PdGe2 (space group Fm-3m)
functional: r2SCAN
upper limit of the phonon spectrum: 195 1/cm
phonon band centre: 129 1/cm
Θ_D from the first moment of the phonon DOS: 247 K
maximum phonon gap: 0 1/cm
ZPE: 24.0 meV/atom
isochoric specific heat capacity (298 K): 0.287 J/g·K

hexagonal Gd2O2S
functional: r2SCAN
upper limit of the phonon spectrum: 543 1/cm
zone-center wavenumber ν_LO of the highest longitudinal mode: 529 1/cm
phonon band centre: 261 1/cm
Θ_D from the first moment of the phonon DOS: 501 K
maximum phonon gap: 0 1/cm
ZPE: 48.6 meV/atom

FeTiTe (space group F-43m)
functional: r2SCAN
upper limit of the phonon spectrum: 363 1/cm
zone-center wavenumber ν_LO of the highest longitudinal mode: 363 1/cm
phonon band centre: 217 1/cm
Θ_D from the first moment of the phonon DOS: 416 K
maximum phonon gap: 20 1/cm
ZPE: 40.3 meV/atom

AgMoF6 (space group P-1, triclinic)
functional: r²SCAN+U
upper limit of the phonon spectrum: 708 1/cm
zone-center wavenumber ν_LO of the highest longitudinal mode: 708 1/cm

ZnBeS2 (space group Cm, monoclinic)
functional: r2SCAN
upper limit of the phonon spectrum: 607 1/cm
zone-center wavenumber ν_LO of the highest longitudinal mode: 607 1/cm
phonon band centre: 302 1/cm
Θ_D from the first moment of the phonon DOS: 580 K
maximum phonon gap: 78 1/cm
ZPE: 56.2 meV/atom

Ag2SnSe3 (space group Imm2)
functional: r²SCAN+rVV10
remark: has imaginary modes; may be too low, without LO-TO splitting
upper limit of the phonon spectrum: 253 1/cm

PdPtF5 (space group C2/c, monoclinic)
functional: r2SCAN
remark: has imaginary modes; may be too low, without LO-TO splitting
upper limit of the phonon spectrum: 563 1/cm

BaSr2Si3O9 (space group P-1)
functional: r2SCAN
upper limit of the phonon spectrum: 1098 1/cm
zone-center wavenumber ν_LO of the highest longitudinal mode: 1092 1/cm
phonon band centre: 430 1/cm
Θ_D from the first moment of the phonon DOS: 824 K
maximum phonon gap: 93 1/cm
ZPE: 79.9 meV/atom

Cs2LiPuI6 (space group C2/m, monoclinic)
functional: r²SCAN+rVV10
upper limit of the phonon spectrum: 284 1/cm
zone-center wavenumber ν_LO of the highest longitudinal mode: 284 1/cm
phonon band centre: 75 1/cm
Θ_D from the first moment of the phonon DOS: 144 K
maximum phonon gap: 58 1/cm
ZPE: 14.0 meV/atom

SmVO4 (space group I4_1/a, tetragonal)
functional: r2SCAN
upper limit of the phonon spectrum: 920 1/cm
zone-center wavenumber ν_LO of the highest longitudinal mode: 920 1/cm
phonon band centre: 381 1/cm
Θ_D from the first moment of the phonon DOS: 731 K
maximum phonon gap: 248 1/cm
ZPE: 70.9 meV/atom

NaCl-type NaI
functional: r²SCAN+rVV10
upper limit of the phonon spectrum: 179 1/cm
zone-center wavenumber ν_LO of the highest longitudinal mode: 179 1/cm
phonon band centre: 96 1/cm
Θ_D from the first moment of the phonon DOS: 184 K
maximum phonon gap: 38 1/cm
ZPE: 17.9 meV/atom
experiment: zone-centre LO phonon = 181 cm⁻¹ (infrared reflectivity oscillator fit), Debye temperature = 156.1 K (rock salt, from elastic constants)

GdPS4 (space group I41/acd)
functional: r2SCAN
upper limit of the phonon spectrum: 598 1/cm
phonon band centre: 249 1/cm
Θ_D from the first moment of the phonon DOS: 478 K
maximum phonon gap: 124 1/cm
ZPE: 46.3 meV/atom
isochoric specific heat capacity (298 K): 0.407 J/g·K

Ca2GaRuO6 (space group P2_1/c, monoclinic)
functional: r2SCAN
upper limit of the phonon spectrum: 761 1/cm
phonon band centre: 345 1/cm
Θ_D from the first moment of the phonon DOS: 662 K
maximum phonon gap: 72 1/cm
ZPE: 64.2 meV/atom
isochoric specific heat capacity (298 K): 0.562 J/g·K

ordered SrTe0.75Se0.25 (space group P2/c, monoclinic)
functional: r²SCAN+rVV10
upper limit of the phonon spectrum: 178 1/cm
zone-center wavenumber ν_LO of the highest longitudinal mode: 178 1/cm
phonon band centre: 103 1/cm
Θ_D from the first moment of the phonon DOS: 197 K
maximum phonon gap: 0 1/cm
ZPE: 19.1 meV/atom

SrCr2As2 (space group I4/mmm, tetragonal)
functional: r2SCAN
upper limit of the phonon spectrum: 263 1/cm
phonon band centre: 156 1/cm
Θ_D from the first moment of the phonon DOS: 300 K
maximum phonon gap: 0 1/cm
ZPE: 29.1 meV/atom
isochoric specific heat capacity (298 K): 0.345 J/g·K
experiment: Debye temperature = 256 K (calorimetric, T^3 term of the heat capacity)

HoPS (space group Pnma, orthorhombic)
functional: r2SCAN
upper limit of the phonon spectrum: 422 1/cm
phonon band centre: 214 1/cm
Θ_D from the first moment of the phonon DOS: 411 K
maximum phonon gap: 36 1/cm
ZPE: 39.8 meV/atom
isochoric specific heat capacity (298 K): 0.296 J/g·K